First-principles data

SbOF (antimony(III) oxide fluoride) (#14) was studied in PBE+D3(BJ), where its lowest q = 0 optical phonon frequency ν$_{opt}$ (minus sign if imaginary) equals 47.02 1/cm, its mean high-frequency relative permittivity equals 4.457 and its long-wavelength refractive index n$_∞$ averaged over polarisation directions equals 2.111.
Within Vashishta (force field), 21R-carborundum (-1.6% (0001) biaxial strain) is found to have a strain energy per atom of 7.838 meV/atom and a half-trace of the in-plane stress tensor (compression negative) of -7.831 GPa.
Within PBEsol, Cl9 K3 Sb2 (#150) (+3% (0001) biaxial strain) is found to have a calculated bandgap energy of 2.44 eV.
In the lab, Cd0.5Zn0.5S0.5Se0.5 (wurtzite, P63mc) shows a band gap of 2.43 eV (film, 300 K, optical transmission). Within GLLB-SC, Cd1 S1 Se1 Zn1 (#156) ((0001) in-plane biaxial strain of +1%, no out-of-plane cell relaxation) is found to have a calculated min. direct gap of 2.085 eV.
ordered AlSe$_{0.5}$S$_{0.5}$ (#187) ((0001) in-plane biaxial strain of -3.6%, no out-of-plane cell relaxation) was studied in PBE+D3(BJ), where its average nearest-neighbor distance equals 2.344 angstrom, its shortest S–neighbor distance in the first coordination shell equals 2.297 angstrom and its maximum first-shell S–neighbour separation r$_{max}$ equals 2.297 angstrom.
Within PBEsol, PbBr2 (P42/mnm) (+0.5% biaxial strain in the (001) plane) is found to have an electron band mass of 0.30 m_0.
Within SCAN, h-boron nitride (#194) (under uniaxial strain of -2.4% in the [1$\bar{1}$00] direction, other dimensions fixed) is found to have an electron band mass of 0.54 m_0.
Within PET-OMAD-S (machine-learned potential), Ga5AlAs6 (Cm) is found to have a bulk modulus B$_0$ of 66 GPa.
Ge1 O8 Si1 Zn4 (#82) (under uniaxial strain of -1% in the [110] direction) was studied in rigid-ion Morse (force field), where its volume per atom equals 11.7 Å^3/atom.
Within r²SCAN, Co3 Ni2 Si10 (#12) (under uniaxial strain of -3% in the [100] direction, other dimensions fixed) is found to have a density of electronic states g(E) within roughly 0.4 eV on either side of the Fermi level of 0.197 states/eV per atom, a strain energy per atom of 12.78 meV/atom and a σ (uniaxial, tension positive) of -11.27 GPa.
Ba1 Ge3 O9 Sn1 (#188) (pressure: 8 GPa) was studied in HSE06@PBE, where its calculated bandgap energy equals 5.21 eV.
Within PBEsol, Pd1 Pt1 Te2 (#164) is found to have a bulk modulus B$_0$ of 125 GPa.
In2GaAlSb4 (Fmm2) was studied in PET-OMat-S+D3(BJ) (machine-learned potential), where its volume per atom equals 31.8 Å^3/atom.
Within PBEsol, C1 N3 Zr4 (#65) is found to have a volume per atom of 12.0 Å^3/atom.
Fe1 Na4 O3 (#9) (alternating spin-up and spin-down (001) planes) was studied in WC, where its maximum local spin moment equals 3.056 μB.
Within WC, Fe1 Ru1 Se4 (#10) is found to have a Debye characteristic temperature from elastic data of 440.4 K.
Within PBE+U, Co1 Fe1 In1 O4 (#74) is found to have a ΔH$_f$ of -1.67 eV atom⁻¹.
Within rigid-ion Morse (force field), Ba3 O9 Sn1 Ti2 (#123) (+1.6% (100) biaxial strain) is found to have a strain energy per atom of 4.969 meV/atom and a half-trace of the in-plane stress tensor (compression negative) of 3.662 GPa.
Within PBEsol, Al2 Bi1 La1 O6 (#155) (+1.12% shear deformation between [1$\bar{1}$00] and [0001]) (remark: doubtful: the cells may differ in a second way, such as a distortion that only some of them made, so their differences needn't come from the stated change) is found to have a harmonic average of the effective mass of holes over crystal directions of 1.496 m_0, a strain energy per atom of -0.366 meV/atom and a shear component of the stress tensor of 0.648 GPa.
Fe2 Mn1 Ni7 Pt2 (#25) was studied in r²SCAN, where its density of electronic states g(E) within roughly 0.4 eV on either side of the Fermi level equals 0.546 states/eV per atom, its spin polarization near E$_F$ equals -36.99 % and its maximum local spin moment equals 3.837 μB.
Al3 O6 Sc1 (#146) (lattice parameters set to GaAl$_3$O$_6$ values) was studied in HSE06, where its calculated min. direct gap equals 7.530 eV.
Au1 Fe4 In1 Se8 (#216) was studied in MACE-MPA-0 (machine-learned potential), where its Voigt–Reuss–Hill shear modulus equals 16.55 GPa, its polycrystalline Young's modulus (Hill) equals 43.63 GPa, its elastic tensor component C$_{11}$ equals 53.97 GPa, its elastic tensor component C$_{12}$ equals 32.93 GPa and its elastic tensor component C$_{44}$ equals 22.43 GPa.
When unstrained MoN (P63mc) is measured, the band gap is 0 eV (a metal, no gap). Within rev-vdW-DF2, delta-molybdenum mononitride (#186) (-1% (0001) biaxial strain) is found to have a calculated bandgap energy of 0.00 eV.
Within MACE-MPA-0 (machine-learned potential), O6 Ru1 Sn1 Sr2 (#87) (-1.6% (001) biaxial strain) is found to have a volume per atom of 13.0 Å^3/atom.